DFT results

Cs2Te [Fm-3m] | PBE | density 3.571 g/cm³ | mean distance to the nearest neighbour 3.902 Å | lattice constant a 9.011 Å | mean distance from the Cs site to its 4 nearest neighbours 3.902 Å; vs experimental value: Cs2Te (Pnma): density = 4.3 g/cm³ (pycnometric)
M'-YTaO4 [P2/c], -3% biaxial strain in the (100) plane | HSE06@PBE | calculated smallest direct gap 6.322 eV; vs experimental value: unstrained YTaO4 (C2/c): optical gap = 5.0 eV (single crystal, absorption edge from Tauc plots of polarized transmittance)